| compound | symmetry | system | functional | remark | computed band gap [eV] | measured |
|---|---|---|---|---|---|---|
| LiTi2O4 | Imm2, orthorhombic | (010)-oriented surface, d_slab = 4.0 Å | PBEsol | - | 0.00 | - |
| TiS | P-6m2 | (11-20) surface, 9.7 Å film | PBE | - | 0.00 | - |
| Na5SrCaP3 | I-4m2, tetragonal | (100)-oriented surface, d_slab = 9.9 Å | HSE06@PBE | doubtful: the step to a band edge, which was taken from another method's bands, may not hold here | 0.61 | - |
| MoSiC2 | P63mc, hexagonal | (11-20)-oriented surface, d_slab = 4.7 Å | LDA | - | 0.00 | - |
| C | R-3m, rhombohedral | - | HSE03 | - | 0.00 | C (diamond, Fd-3m): band gap 5.4 eV (298 K) |
| Hf4Zr2C3N3 | C2/m, monoclinic | - | LDA | - | 0.00 | - |
| ordered Ge0.5Si0.5O2 | Cmmm, orthorhombic | (010)-oriented surface, d_slab = 9.2 Å | r2SCAN+D3(BJ) | - | 2.85 | - |
| Ti2CoNiSi2 | Pmn21, orthorhombic | (100)-oriented surface, d_slab = 7.3 Å | PW91 | - | 0.00 | - |
| trigonal LiNbO3 | - | - | LDA | - | 3.45 | band gap 4.19 eV (ultraviolet reflectivity) |
| wurtzite AlN | P63mc, hexagonal | (10-10)-oriented surface, d_slab = 13.5 Å | LDA | - | 2.83 | bulk AlN (hexagonal, P63mc): band gap 6.28 eV (0 K) |
| In3AlB2P3Sb3 | P31m | - | PBEsol | - | 0.57 | - |
| MgGeN2 | P3m1, trigonal | (11-20)-oriented surface, d_slab = 4.9 Å | PBE+D3 | - | 0.81 | MgGeN2 (Pna21): band gap 4.28 eV (film, optical transmittance) |